DFT results

TaC2 (P6/mmm, hexagonal) was studied in DFT-PBEsol, where its average volume per atom equals 8.9 Å^3/atom. CaHf2Pt3 (P4/mmm, tetragonal) was studied in vdW-DF2, where its electronic DOS in a window of about ±0.2 eV centered on the Fermi energy equals 0.629 states/eV per atom. AuS2Cl (C2221, orthorhombic) (under uniaxial strain of +1% in the [100] direction, other dimensions fixed) was studied in r2SCAN+D3(BJ) (remark: doubtful), where its average electron effective mass equals 0.85 m_0. Within SevenNet-0 (machine-learned potential), Cs3RbGa4H4 (Pm) (remark: without LO-TO splitting) is found to have a highest Γ-point phonon frequency of 1547 cm-1. Ba6CdAu (I4/mmm, tetragonal) was studied in DFT (r2SCAN), where its theoretical energy gap equals 0.00 eV. Nb3V2W3 (Immm, orthorhombic) was studied in DFT-PBEsol, where its electronic DOS in a window of about ±0.2 eV centered on the Fermi energy equals 0.862 states/eV per atom, its Voigt–Reuss–Hill shear modulus equals 82.92 GPa, its aggregate Young's modulus Y (VRH) equals 222.3 GPa, its Poisson's ratio (Voigt–Reuss–Hill average) equals 0.340, its polycrystalline longitudinal sound velocity equals 5.268 km/s and its polycrystalline transverse sound velocity equals 2.592 km/s. Within hybrid DFT (HSE06), CrBi3Se6S2 (C2/m, monoclinic) (with the lattice vectors of CrSb3Se6S2) is found to have a largest local spin magnetic moment μ_spin of 2.973 Bohr magnetons. PbCr3SnO9 (Cc, monoclinic) was studied in PBE+U, where its average volume per atom equals 14.9 Å^3/atom. Within CHGNet 0.3.0 (machine-learned potential), ScV2 (P6/mmm, hexagonal) ((0001) biaxial strain, ε∥ = +3%, ε⊥ = 0) is found to have a strain energy of 19.75 meV atom⁻¹ and an average in-plane normal stress (+ tensile, − compressive) of 4.919 GPa. TiNbV2N4 (P4/mmm, tetragonal) was studied in DFT (r2SCAN) (remark: doubtful: a missing or small moment may come from starting with too little spin, or none), where its electronic DOS in a window of about ±0.2 eV centered on the Fermi energy equals 0.709 states/eV per atom. Co2Pt4AuCu (P4mm, tetragonal) (-1.5% equibiaxial strain in (110)) was studied in DFT-PBEsol, where its unit-cell edge length a equals 2.722 angstrom, its lattice parameter c equals 14.74 angstrom, its ρ equals 17.64 g/cm^3, its average nearest-neighbor distance equals 2.581 angstrom, its minimum distance from Au to its nearest neighbors equals 2.722 angstrom and its maximum distance from Au to its first-shell neighbors equals 2.892 angstrom. Within DFT (r2SCAN), Rb2CaMgBi2 (P-4m2, tetragonal) is found to have an elastic stiffness constant C33 of 29.46 GPa, an elastic stiffness constant C44 of 7.34 GPa, a Poisson's ratio (Voigt–Reuss–Hill average) of 0.260, a polycrystalline longitudinal sound velocity of 2.716 km/s, a polycrystalline transverse sound velocity of 1.546 km/s and a Debye characteristic temperature from elastic data of 150.5 K. SrPtZnAs2 (I-4m2, tetragonal) was studied in DFT (LDA) (remark: doubtful: it includes the strain energy of another functional's geometry), where its formation energy equals -0.62 eV per atom. Within DFT-PBEsol, SrAlGeH (P3m1, trigonal) (-1% equibiaxial strain in (10-10)) (remark: without LO-TO splitting) is found to have a highest Γ-point phonon frequency of 1210 cm-1. Measurements on unstrained SrAlGeH (P3m1) find a highest zone-centre phonon of 1250 cm⁻¹ (powder, infrared and inelastic neutron scattering). Within DFT-PBEsol, WMoRuCo5 (P1) is found to have an average volume per atom of 11.6 Å^3/atom. Within DFT-PBEsol, BaCaCd2Bi4 (Imma) is found to have an average volume per atom of 30.1 Å^3/atom.